1. ordered YIn0.5Ga0.5 (#38): r²SCAN mass per unit volume 5.758 g/cm^3, nearest-neighbor distance averaged over all atoms 2.927 Å, cell parameter a 4.191 Å, b lattice parameter 4.469 Å, lattice constant c 11.16 Å, Ga-site bond length averaged over the 9 nearest neighbours 3.088 Å
2. Be3Cd2Zn2Se7 (R3m): GGA-PBEsol compression modulus 64 GPa
3. Pb3Be2S5 (R-3m): GGA-PBEsol E_form -0.42 eV atom⁻¹
4. AuIn (P63/mmc): HSE06 lowest optical-branch frequency at the BZ center (negative for an imaginary mode) 56.92 1/cm
5. ordered Rb0.5K0.5CdP (#164): r²SCAN lowest optical-branch frequency at the BZ center (negative for an imaginary mode) 48.35 1/cm, average κ_L at 300 K 2.346 W/(m K), phonon thermal conductivity κ_ph in the plane normal to c at 300 K 3.040 W/(m K), κ_L along the c axis at 300 K 0.959 W/(m K), directionally averaged lattice thermal conductivity at 300 K without isotope scattering 2.382 W/(m K)
6. ErSe2Tl (#166): SevenNet-l3i5 (machine-learned potential) E_form -1.38 eV atom⁻¹
7. BaNaSb (#129): PET-OMat-S (machine-learned potential) elastic stiffness coefficient c44 16.24 GPa, Poisson's ratio (Hill) 0.235, isotropic aggregate V_P 3.289 km s⁻¹, transverse elastic wave velocity in the polycrystal 1.937 km s⁻¹, θ_D^el 193.2 K
8. dinickel boride (Ni2B) (#140), +2% biaxial strain in the (001) plane, other dimensions held: v2-sregTM average DOS within approximately ±0.2 eV of the Fermi level 0.663 states/eV per atom
9. O4STe (#46): MACE-MPA-0 (machine-learned potential) compression modulus 34 GPa
10. gamma-InSe (R3m), at 6 GPa: PET-OMat-S+D3(BJ) (machine-learned potential) average volume per atom 25.5 Å^3/atom
11. Bi2O4Sr (#12), +1.5% biaxial strain in the (100) plane: HSE06+D3(BJ) calculated lowest direct bandgap 3.794 eV, strain energy E_s 2.342 meV per atom, ⟨σ_∥⟩ (tension positive) 1.429 GPa
12. γ-NOTa: DD-r²SCANH calculated band gap 3.66 eV; vs experiment: optical gap = 2.15 eV (roughly, at an unstated temperature)
13. NiAu7 (Fm-3m): HSE06 average DOS within approximately ±0.2 eV of the Fermi level 0.270 states/eV per atom
14. Y2AgSi (Amm2): MACE-MPA-0 (machine-learned potential) E_form -0.54 eV atom⁻¹
15. Br6Rb2Zr (#225): GGA-PBEsol average volume per atom 33.3 Å^3/atom
16. GeIn2N4Zn (#121): GGA-PBEsol E_form -0.11 eV atom⁻¹
17. CuLuO2 (#194): r²SCAN mass per unit volume 7.762 g/cm^3, nearest-neighbor distance averaged over all atoms 1.919 Å, cell parameter a 3.427 Å, lattice constant c 11.38 Å, Lu-site bond length averaged over the 6 nearest neighbours 2.231 Å
18. Hf2NZr (#71): rVV10 (remark: doubtful: it includes the strain energy of another functional's geometry) E_form -0.91 eV atom⁻¹
19. ordered Ta1.25Nb0.75Se (#107): optB88-vdW (remark: doubtful: it includes the strain energy of another functional's geometry) enthalpy of mixing ΔH_mix from the P4/nmm end members Ta2Se and Nb2Se -28.41 meV per atom
20. NbMo3S4Se2Te2 (P3m1): r²SCAN+D3(BJ) (remark: without LO-TO splitting) ω_max(Γ) 443 1/cm
21. ordered Zn0.75Mg0.25 (#194): PBEsol+SOC average DOS within approximately ±0.2 eV of the Fermi level 0.241 states/eV per atom
22. chalcostibite copper antimony disulfide: r²SCAN+D3(BJ)-ATM E_form -0.38 eV atom⁻¹; vs experiment: formation enthalpy = -126.9 kJ/mol (powder, 298 K, EMF with a Cu+ solid electrolyte)
23. orthorhombic lanthanum tantalate, -1.5% biaxial strain in the (100) plane: r²SCAN+SOC average volume per atom 13.4 Å^3/atom; vs experiment: unstrained LaTaO4 (Cmc21): volume = 13.63 Å³/atom (diffraction)
24. RbYSeTe (R3m): HSE06 conduction-band effective mass 0.50 mₑ